Simulation summary

## HfIn2CdO6 [No. 146]
rMS-RPBEl results
average volume per atom: 13 Å^3/atom

## PbZnAuCuSe4 [No. 82]
PET-MAD-S 1.6 (machine-learned potential) results
average volume per atom: 25 Å^3/atom

## copper thiophosphate [No. 215]
MS2 results
average volume per atom: 17 Å^3/atom
experiment: Cu3PS4 (Pmn21): volume 17.52 Å³/atom (diffraction)

## MoV3N4 [No. 187]
HISS+SOC results
average volume per atom: 9 Å^3/atom

## ZnTi2N MAX phase, +2% biaxial strain in the (0001) plane
r2SCAN results
average volume per atom: 13 Å^3/atom

## Al2PtRu2Ti [No. 65]
PET-OMat-S (machine-learned potential) results
average volume per atom: 14 Å^3/atom

## PbHf2SiO8 [No. 35]
PET-OMat-S (machine-learned potential) results
average volume per atom: 12 Å^3/atom

## MoTa2CN2 [No. 6]
r2SCAN results
average volume per atom: 11 Å^3/atom

## β-KrF2 [P42/mnm], at 2 GPa
BEEF-vdW results
average volume per atom: 20 Å^3/atom

## PdCa2H4 [No. 139]
PBEsol results
average volume per atom: 12 Å^3/atom

## CaRhGe3 [I4mm]
BEEF-vdW results
average volume per atom: 20 Å^3/atom

## sodium thioarsenate [No. 217]
PBEsol+D3(BJ) results
average volume per atom: 20 Å^3/atom

## B2 GaCo
HSE06 results
average volume per atom: 11 Å^3/atom
experiment: volume 11.98 Å³/atom (diffraction)

## Ge7S3Se4 [R3m]
LDA results
average volume per atom: 20 Å^3/atom

## SnCd3Se4 [No. 121]
r²SCAN+D3(BJ) results
average volume per atom: 31 Å^3/atom

## hexagonal Sb2Te [P-3m1]
rVV10 results
average volume per atom: 34 Å^3/atom

## CuIr2Ta [No. 139], -1.6% biaxial strain in the (001) plane
HSE06 results
average volume per atom: 14 Å^3/atom

## HfIn2MgO6 [No. 146], -4.5% uniaxial strain along [11-20]
SevenNet-l3i5 (machine-learned potential) results
average volume per atom: 12 Å^3/atom

## ZnSnS2 [No. 166]
N12 results
average volume per atom: 20 Å^3/atom

## TeAsI [No. 11]
HSE06+D3(BJ) results
average volume per atom: 30 Å^3/atom

## Eu3CaMg2 [P4/mmm]
PBEsol results
average volume per atom: 34 Å^3/atom

## NiTiSi4 [No. 123], -0.8% biaxial strain in the (100) plane
PBEsol results
average volume per atom: 14 Å^3/atom

## VZnO3 [No. 63]
LDA results
average volume per atom: 13 Å^3/atom

## CdZnBa3Sb4 [No. 8]
HSE12 results
average volume per atom: 34 Å^3/atom

## HfTiZn2 [P4mm]
r²SCAN+SOC results
average volume per atom: 17 Å^3/atom

## ZrPd5 [Cmmm]
r²SCAN+rVV10 results
average volume per atom: 15 Å^3/atom

## ZnPtPdSc2 [No. 8]
MACE-MPA-0 (machine-learned potential) results
average volume per atom: 18 Å^3/atom

## ordered Sc2As0.5Sb0.5Bi [No. 10]
PBEsol results
average volume per atom: 24 Å^3/atom

## InAgBr2I2 [No. 1]
r2SCAN results
average volume per atom: 40 Å^3/atom

## PtMoVTi [No. 216]
PBEsol results
average volume per atom: 14 Å^3/atom

## RhYSi [No. 129]
PET-OMat-S (machine-learned potential) results
average volume per atom: 19 Å^3/atom

## Ca2CdI6 [C2/m]
r²SCAN+D3(BJ) results
average volume per atom: 39 Å^3/atom